First-principles data

AsBa₃Na₃Sb₂ (space group P-62m, No. 189); rVV10; theoretical direct gap E_g,dir 0.596 eV
AuO₂Sb (space group P2₁/m, No. 11); DFT-PBEsol; average distance from the Sb site to its 6 nearest neighbors 2.371 Å
IrSrZn₂ (space group R3m, No. 160); DFT-r2SCAN; electronic density of states near the Fermi level (within about 0.2 eV) 0.458 states/eV per atom; mean carrier speed at the Fermi energy 4.509 10⁵ m/s; Drude plasma energy ħω_p averaged over directions 4.107 eV; free-carrier plasma energy in the ab plane 4.655 eV; intraband plasma frequency ω_p (E ∥ c) 2.692 eV; ρ_0λ averaged over transport directions 18.21 10⁻¹⁶ Ω m²
GeNiTi (space group F-43m, No. 216), in the unit cell of TiNiSn; DFT (LDA); largest local magnetic moment (spin contribution) 0.000 Bohr magnetons
greenockite (cadmium monosulfide), +2% [11-20] uniaxial strain, lateral dimensions fixed; RS-DDH; theoretical direct gap E_g,dir 2.204 eV; vs observed: unstrained CdS (P63mc): band gap 2.42 eV
AlGaN₅Sc₃ (space group R3m, No. 160); DFT-PBEsol; bulk modulus B_0 222 GPa
CaIn₂La₄N₂Sr (space group I4/mmm, No. 139); OFR2; electronic density of states near the Fermi level (within about 0.2 eV) 0.490 states/eV per atom
Na₆OTe₂ (space group P-3m1, No. 164); SevenNet-l3i5 (machine-learned potential); atomic volume 23.9 Å3/atom
Na2MgSiSe4 (space group I-42m), on the lattice of Na2CdSiSe4; DFT-PBEsol; lowest q = 0 optical phonon frequency ν_opt (minus sign if imaginary) 62.18 cm⁻¹; ε_∞ (isotropic average) 5.748; polarization-averaged long-wavelength refractive index 2.397; n_e − n_o 0.154
GaB4As3Sb2 (space group R3m); rMGGAC; electronic density of states near the Fermi level (within about 0.2 eV) 0.148 states/eV per atom
Ag₂PbS₂ (space group P-3m1, No. 164); DFT-PBEsol; heat of formation -0.23 eV atom⁻¹
ZnAgCl3 (space group P-31m); r2SCAN+D4 (remark: doubtful); directional harmonic mean hole mass ⟨1/m_h*⟩⁻¹ 2.479 m_0